Calculated properties

According to r2SCAN, Hg2La [P6/mmm] (-3% biaxial strain in the (0001) plane, other dimensions held) has an electronic DOS in a window of about ±0.2 eV centered on the Fermi energy of 0.719 states/eV per atom, an average Fermi velocity of 5.018 10⁵ m/s, an energy difference ΔE with respect to the unstrained lattice of 30.57 meV per atom and a direction-averaged in-plane stress σip (positive for tension) of -6.611 GPa.
According to PBEsol, Zr5CN4 [C2/m] (+1% biaxial strain in the (100) plane) has an electronic DOS in a window of about ±0.2 eV centered on the Fermi energy of 0.301 states/eV per atom, an energy difference ΔE with respect to the unstrained lattice of 3.665 meV per atom and a direction-averaged in-plane stress σip (positive for tension) of 5.040 GPa.
According to LAK, TiK2Cl6 [Fm-3m] (on the lattice of Rb2TiCl6) has a calculated minimum direct band gap of 2.637 eV.
At the PBEsol level, Ni3ZnO4 [R-3m] (+1% biaxial strain in the (0001) plane) shows a magnetic moment per atom of 0.00 μ_B/atom.
At the r2SCAN level, SnIn2 [Fm-3m] shows a V/N of 30.7 A^3/atom.
At the PBE level, rhombohedral BiAgSe2 [R-3m] shows a unit cell dimension a of 4.198 Å, a unit-cell edge length c of 19.86 Å, a theoretical density of 7.803 g/cm^3, a mean NN distance of 2.911 Å, a shortest Bi–neighbor distance in the first coordination shell of 2.986 Å and a maximum distance from Bi to its first-shell neighbors of 2.986 Å. When BiAgSe2 (R-3m) is measured, a = 4.165, c = 19.793 Å (diffraction). When BiAgSe2 (P-3m1) is measured, the density is 7.95 g/cm³ (300 K, X-ray density).
According to PBE, InMg5 [P-62m] (-1.5% uniaxial strain along [0001]) has a mean ε_trans of 0.459 %.
According to PBE, MgCa2SrGe2 [Pmn21] has a V/N of 29.3 A^3/atom.
At the r2SCAN level, PdCo2 [Immm] (+3% biaxial strain in the (001) plane) shows a magnetic moment per atom of 1.41 μ_B/atom.
At the PBEsol level, Cu4Au3 [Imm2] (-1% biaxial strain in the (001) plane) shows a maximum distance from Cu to its first-shell neighbors of 2.971 Å.
At the PW91 level, cubic perovskite PbCsI3 shows a calculated energy band gap of 1.28 eV.
At the PBEsol level, ZnPb2N2 [I4/mmm] (at 2.5 GPa) shows a V/N of 17.2 A^3/atom.
According to PBEsol, TaMgO3 [Pm-3m] has an electronic DOS in a window of about ±0.2 eV centered on the Fermi energy of 0.283 states/eV per atom, a G_Hill of 45.73 GPa, an aggregate Young's modulus Y (VRH) of 127.8 GPa, a C11 of 419.5 GPa, a C12 of 102.4 GPa and a C44 of 12.85 GPa.
According to r2SCAN, GePbCSn [P3m1] (remark: doubtful: it includes the strain energy of another functional's geometry) has an enthalpy of formation of 0.78 eV atom⁻¹.
At the LDA level, VWN2 [P-3m1] shows a θD from the mean sound velocity of 725.0 K.
According to PBE, Sr2TiRuO6 [I4/m] (+2.4% biaxial strain in the (001) plane) has a unit cell dimension a of 5.694 Å, a unit-cell edge length c of 7.784 Å, a theoretical density of 5.529 g/cm^3, a mean NN distance of 2.127 Å, a shortest O–neighbor distance in the first coordination shell of 1.926 Å and a maximum distance from O to its first-shell neighbors of 2.020 Å.
According to LDA, Cd2CuMn [P4/mmm] (+2.4% biaxial strain in the (001) plane) has an electronic DOS in a window of about ±0.2 eV centered on the Fermi energy of 0.585 states/eV per atom, a spin polarisation in the vicinity of the Fermi level of -50.74 % and a largest local magnetic moment (spin contribution) of 4.030 μ_B.
According to LDA (VWN), ZrTe2 [P63/mmc] (remark: doubtful: it includes the strain energy of another functional's geometry) has an E − E_1T of 129.3 meV per atom.
At the rVV10 level, maldonite (BiAu2) shows an electronic DOS in a window of about ±0.2 eV centered on the Fermi energy of 0.239 states/eV per atom.
At the r2SCAN level, Sn8PdNi [C222] shows a V/N of 23.4 A^3/atom.
At the PBEsol level, SnGeCSe [R3m] shows an electronic DOS in a window of about ±0.2 eV centered on the Fermi energy of 0.436 states/eV per atom and an average Fermi velocity of 6.669 10⁵ m/s.
At the PBEsol level, ScLuSi2O7 [C2] (+3% biaxial strain in the (001) plane) (remark: doubtful) shows a harmonic average of the effective mass of holes over crystal directions of 2.056 m_0.
According to PBE+U, Co2SrGe2O8 [P1] has a unit cell dimension a of 5.402 Å, a unit-cell parameter b of 5.449 Å and a unit-cell edge length c of 7.955 Å.
At the HSE06+D3(BJ)-ATM level, LuLaO3 [R-3c] shows a calculated energy band gap of 5.75 eV. As measured, LuLaO3 (Pnma) has an optical gap of 5.6 eV (at an unstated temperature, on a single crystal).
According to PBEsol, body-centered cubic Ag3PO4 (remark: without LO-TO splitting) has a highest Γ-point phonon frequency of 943 cm-1.
At the PET-MAD-S 1.6 (machine-learned potential) level, BiGaN2 [R-3m] shows a C44 of 69.23 GPa, a Poisson's ratio (Hill) of 0.373, a polycrystalline longitudinal sound velocity of 4.987 km/s, a transverse wave speed cT in a polycrystalline solid of 2.243 km/s and a θD from the mean sound velocity of 322.2 K.
According to GFN1-xTB (tight binding), WMoS4 [R3m] (remark: doubtful: it relaxed to a cell whose proportions differ from the given one's by over 8%) has a conduction-band effective mass of 0.86 m_0.
According to LDA, Al2B2N3As [Cm] has a V/N of 11.4 A^3/atom.
According to PBEsol, PdBi [Fm-3m] has an electronic DOS in a window of about ±0.2 eV centered on the Fermi energy of 0.506 states/eV per atom and an average Fermi velocity of 10.67 10⁵ m/s.
At the PBE level, Al5Ta [P6322] shows a V/N of 16.3 A^3/atom.
According to PBEsol, CoCu [P2/m] has a magnetic moment per atom of 0.76 μ_B/atom.
At the PBEsol level, Ge3Si3N8 [R-3m] shows a conduction-band effective mass of 0.37 m_0.